Calculated properties

Co₃PdNi₄ in C2/m, No. 12 (+2% equibiaxial strain in (100)) was studied in PBEsol, where its volume equals 11.1 Å³ per atom. Heusler TiCo2Sn in Fm-3m (+1.5% biaxial strain in the (110) plane) was studied in LDA (remark: doubtful), where its volume equals 13.4 Å³ per atom. When unstrained TiCo2Sn (Fm-3m) is measured, the volume is 13.91 Å³/atom (diffraction). Within HSE06, SrAg2GeS3Se in P1 is found to have a volume of 23.6 Å³ per atom. Sr₂Ni₂SnSi₃ in Cm, No. 8 (-1.5% [100] uniaxial strain) was studied in HISS, where its volume equals 19.3 Å³ per atom. Within PBEsol, dolomite-type MgCdC2O6 in R-3 (-4.5% uniaxial strain along [11-20]) is found to have a volume of 10.2 Å³ per atom. Measurements on unstrained MgCdC2O6 (R-3) find a volume of 10.30 Å³/atom (diffraction). Ti₃MoAl₂ in Cmmm, No. 65 (-3% equibiaxial strain in (100)) was studied in r2SCAN, where its volume equals 15.3 Å³ per atom. C6H2Cl2O4 in P21/c (at 3 GPa) was studied in PBEsol+D3(BJ), where its volume equals 10.2 Å³ per atom. As measured, C6H2Cl2O4 (P21/c) at ambient pressure has a volume of 12.31 Å³/atom (100 K, diffraction). Sr₃ZnS₄ in P4/mmm, No. 123 was studied in mBEEF, where its volume equals 25.7 Å³ per atom.